Formula & Symmetry & Functional & Remark & Volume per atom [Å³ per atom] & experiment \\
\hline
V2Mo2Al3 & R-3m & r2SCAN-L & - & 14.5 & - \\
Ag3Sn & #63 & DFT (r2SCAN) & - & 19.2 & Ag3Sn (Pmmn): volume = 18.49 Å³/atom (diffraction) \\
BaZnIn & #12 & PET-OMat-S (machine-learned potential) & doubtful: it relaxed to a cell whose proportions differ from the given one's by over 8% & 30.7 & - \\
Ba3La6CoCu2 & P-31m & PET-OMat-S (machine-learned potential) & - & 39.1 & - \\
NbRuNiAl & I-4m2 & r2SCAN+rVV10 & - & 13.9 & - \\
BaCu2Al & #12 & PET-OMat-S (machine-learned potential) & - & 23.1 & - \\
TaNi2Ga & Fm-3m & DFT (PBEsol) & - & 12.9 & volume = 13.05 Å³/atom (diffraction) \\
NaLi2Nb3Rh3In3 & #44 & DFT (PBEsol) & - & 15.9 & - \\
Mg4GaPb & #123 & DFT-LDA & - & 23.5 & - \\
Pt4Zn3Ga & #139 & PET-OMat-S (machine-learned potential) & - & 14.7 & - \\
In3GaAsPSb2 & #38 & PET-MAD-S 1.6+D3(BJ) (machine-learned potential) & - & 28.9 & - \\
Fe5PtPd4 & P4/mmm & DFT (PBEsol) & - & 13.3 & - \\
Mg4Zn3NiO8 & #156 & DFT (r2SCAN) & - & 11.8 & - \\
ScPd4Au5 & #2 & DFT (PBEsol) & - & 16.1 & - \\
InMnF3 & Ama2 & PET-OMat-S (machine-learned potential) & not the ground state & 21.0 & - \\
In2GaAlN2P2 & Pm & DFT (r2SCAN) & - & 17.8 & - \\
CoNi2Ga6 & #164 & DFT (r2SCAN) & - & 14.8 & - \\
BaSrNi2Zn2Ge4 & #21 & SevenNet-0 (machine-learned potential) & - & 19.9 & - \\
Ag2FeSnSe4 & #31 & DFT (PBEsol) & not the ground state & 25.3 & - \\
As7P & #1 & rVV10 & - & 24.2 & - \\
Ca5Se4Te & I4/m & PET-MAD-S 1.6 (machine-learned potential) & - & 27.5 & - \\
Ti8AlSb2 & C2/m & DFT (PBEsol) & - & 17.2 & - \\
V5Mo4Rh & #123 & DFT (r2SCAN) & - & 14.2 & - \\
TaAg3Pt5 & #44 & EAM (force field) & - & 15.5 & - \\